formula & symmetry & system & theory & remark & result & measured \\
\hline
NaGaSe2 & I4/mcm, #140 & - & r2SCAN+rVV10 & - & formation energy -1.00 eV/atom & - \\
NaAlSiO4 & I-4 & - & DFT-r2SCAN & - & density 2.54 g/cm³; energy above competing phases 7 meV/atom; cohesive energy 5.92 eV/atom & NaAlSiO4 (nepheline, hexagonal, P63): density 2.62 g/cm³ (294 K) \\
HfB2O5 & P21/c & - & G0W0@r2SCAN (with r2SCAN's spin-orbit coupling added) & - & computed least direct gap by G0W0 with spin-orbit coupling 7.29 eV; computed excess of the least direct gap over the band gap by G0W0 with spin-orbit coupling 0.12 eV & - \\
WPd12 & Im-3, #204 & - & DFT-r2SCAN & - & magnetic moment 0.00 μB/atom & - \\
Al2HfO5 & P2/m, #10 & - & DFT-r2SCAN & - & formation energy -3.41 eV/atom & - \\
Ca3Mg4Si4 & Immm, #71 & - & DFT-r2SCAN & - & formation energy -0.43 eV/atom & - \\
HfNbO4 & P21/c, #14 & (21-1) facet & PET-MAD, on structures that it relaxed and DFT didn't & on (21−1), with the saddle 0.79 eV below the gas & barrier to splitting gaseous NH3 by a learned potential, which relaxed the structures 0.00 eV & - \\
YCo3 & R-3m, #166 & - & DFT-r2SCAN & - & largest atomic moment 1.87 μB; magnetisation 0.80 T; size of the spin polarisation at Fermi level 51 %; lead of parallel spins over the best other order 62 meV per magnetic atom & ordered moment 0.4 μB (single crystal, for Co, polarised neutron diffraction), saturation moment per atom 0.38 μB (crystalline, average Co moment) \\
AcNi2Sb2 & P4/nmm & - & DFT-r2SCAN & - & density 9.21 g/cm³; energy above competing phases 0 meV/atom; cohesive energy 4.29 eV/atom; states at Fermi level 0.47 per eV per atom & - \\
Ni5Ta4O15 & P-3, #147 & (0001) facet, slab: large & the study of adsorption in HSE06 (starting from r2SCAN's structures) & - & adsorption energy of OH by HSE06 1.33 eV & - \\
Ni31MnO32 & Pmmm, #47 & - & r2SCAN+U & - & largest atomic moment 4.17 μB; magnetisation 0.06 T; lead of parallel spins over the best other order -107 meV per magnetic atom & - \\
AlGeP & P3m1, #156 & - & DFT-r2SCAN & - & magnetic moment 0.00 μB/atom & - \\
Sr3P2H4 & C2/m, #12 & - & derived from HSE06, and from the study of doping limits (r2SCAN+rVV10, against HSE06's band edges) & - & span between the two doping limits 0.91 eV & - \\
Sr2LaTaO6 & P21/c, #14 & - & DFT-r2SCAN & - & shear modulus 59 GPa; Young's modulus 155 GPa & - \\
BeAl2O4 & Fd-3m, #227 & neutral vacancy on the O sublattice (VO) & DFT-PBEsol & - & change of the net moment by a vacancy 0.00 μB & - \\
PaCN & C2/m, #12 & dilute Cu impurity & DFT-r2SCAN & - & heat of solution of Cu 2.11 eV; heat of solution of Cu at saturation 2.11 eV; change of volume by one atom of Cu 2.6 Å³; excess of the heat at saturation over that from the element 0.00 eV & - \\
CoPd2 & P4/nmm, #129 & - & DFT-r2SCAN & - & magnetic moment 0.84 μB/atom & - \\
Sc2Ta3N7 & C2/m, #12 & - & DFT-r2SCAN & - & formation energy -1.38 eV/atom & - \\
TmPdAs & Pnma, #62 & - & DFT-r2SCAN & - & formation energy -1.31 eV/atom & - \\
Ge3Si & P3m1 & - & the study of doping limits (r2SCAN+rVV10, against HSE06's band edges) & - & p-type doping limit above the valence-band top -1.68 eV; n-type doping limit below the conduction-band bottom -0.57 eV & - \\
Hf15Ti47CuSi & Pm, #6 & - & DFT-r2SCAN & - & magnetic moment 0.00 μB/atom & - \\
ScGa(BO3)2 & R-3, #148 & - & DFT-HSE06 & - & computed band gap 6.51 eV & - \\
Y2CdSe4 & Imma, #74 & - & DFT-HSE06 & - & computed least direct gap 1.94 eV; computed band gap with spin-orbit coupling 1.81 eV & - \\
Ta4Ir2N & Fd-3m & - & DFT-r2SCAN & - & volume 15.0 Å³/atom & - \\